DFT results

VTaS₅ (Pm) was studied in PET-OMAD-S (machine-learned potential), where its atomic volume equals 20.8 Å³ per atom.
cubic BaTiO3 (Pm-3m) (-1% biaxial strain in the (111) plane) was studied in MACE-MPA-0+D3(BJ) (machine-learned potential), where its atomic volume equals 12.7 Å³ per atom. Experiment gives unstrained BaTiO3 (Pm-3m) a volume of 12.87 Å³/atom (diffraction).
NbZrF₆ (Fm3̄m) was studied in PBEsol, where its atomic volume equals 17.7 Å³ per atom.
Within rev-vdW-DF2, W₂S₃Te (P3m1) is found to have an atomic volume of 19.6 Å³ per atom.